| formula | symmetry | system | functional | remark | result | experimental value |
|---|---|---|---|---|---|---|
| ordered SnS1.5Se0.5 | Pmc21, no. 26 | freestanding sheet, 2 layers thick | revTPSS | doubtful | electron affinity 5.54 eV | - |
| Ta2O5 | - | (010) slab, ~13 Å thick, outermost O replaced by Se | DFT-PBE | - | work function 4.33 eV | - |
| LuF3 | P-3m1, no. 164 | (10-10) surface plane, slab thickness = 16.5 Å | HSE06@PBE | - | theoretical smallest direct gap 9.890 eV | - |
| Cu3TaSeS3 | R3m | - | r²SCAN+rVV10 | - | mean electron effective mass 1.16 electron masses | - |
| ordered Zr0.5Ti0.5O2 | P2/c, no. 13 | (001) surface plane, slab thickness = 10.3 Å | DFT-PBE | - | mean distance to the nearest neighbour 1.939 Å; distance between the film's outermost nuclei 8.778 Å; shortest distance between two atoms 1.793 Å | - |
| Ni2GeSi | Pmc21 | (010) surface, 5.7 Å film | DFT-PBE | - | surface energy 1.86 J/m² | - |
| Sb2SeTe2 | Cm, no. 8 | - | HSEsol | - | theoretical smallest direct gap 0.347 eV | Sb2SeTe2 (alloy, R-3m): band gap 0.42 eV (98 K, FTIR) |
| InN | F-43m | - | DFT-PBEsol | doubtful | shear modulus (Hill average) 49.03 GPa; Young's modulus (Hill average) 131.2 GPa; elastic constant C11 168.9 GPa; elastic constant C12 118.0 GPa; elastic constant C44 75.86 GPa; Poisson's ratio (Hill average) 0.338 | - |
| MoCoNiCu | I-4m2 | (100) surface, 3.6 Å film | AM05 | doubtful | density of states within about 0.2 eV of the Fermi level 0.724 states/eV per atom | - |
| vacancy-ordered double perovskite Cs2SnI6 | - | (111) surface plane, slab thickness = 13.3 Å | DFT-PBE | - | ionization potential 5.38 eV | Cs2SnI6 (Fm-3m): ionisation energy 5.92 eV (approximate value, X-ray photoelectron spectroscopy) |
| ordered Ge1.5Si1.5N4 | Pm, no. 6 | point defect Va_Ge^{0} (site 2 of 3), 28-atom simulation cell | optB86b-vdW | doubtful: the moment doesn't fit the electron count, so bands are partly filled on this k-mesh | net spin moment of the cell 3.764 μB; largest spin moment on one atom 0.689 μB | - |
| TlAg | Pm-3m, no. 221 | - | PBE+D3(BJ) | - | bulk modulus 53 GPa | - |